Formula, Space group, Theory, Remark, Result, experiment
monoclinic KCu₃S₂, "C2/m, #12", GGA-PBE, -, cell volume per atom 18.4 Å³/atom, volume 18.23 Å³/atom (diffraction)
magnesiochromite (magnesium chromite), -, revTPSS, -, cell volume per atom 10.4 Å³/atom, volume 10.33 Å³/atom (diffraction)
PbCrO4, P21/c, HSE06+D3, D3 may have made this false, cell parameter a 6.756 angstrom; lattice parameter b 7.385 angstrom; lattice parameter c 8.688 angstrom; angle between the a and c axes 127.34 deg, "b = 7.406 Å (4.5 K, time-of-flight neutron powder diffraction, on the paper's own axes)"
cubic uranium(III) nitride, -, HSE, -, U spin moment 1.77 μ_B, "ordered moment 0.75 μB (NaCl type, for U, extrapolated to 0 K, neutron diffraction)"
rock-salt EuTe, Fm-3m, r²SCAN, -, C33 96.1 GPa, -
Sm4GaSbS9, Aea2, GGA-PBE, 4f levels left out, calculated E_g (direct) 2.22 eV, band gap 2.23 eV (orthorhombic)
L12 FeNi3, Pm-3m, vdW-DF-cx, -, Fe spin moment 2.86 μ_B; Ni spin moment 0.67 μ_B, "ordered moment 2.97 μB (Cu3Au type, for Fe, ordered, neutron diffraction), ordered moment 0.62 μB (Cu3Au type (L1_2), for Ni, 298 K, neutron diffraction and magnetization)"
orthorhombic YFeO3, Pnma, r²SCANh, -, enthalpy of formation -2.90 eV per atom, -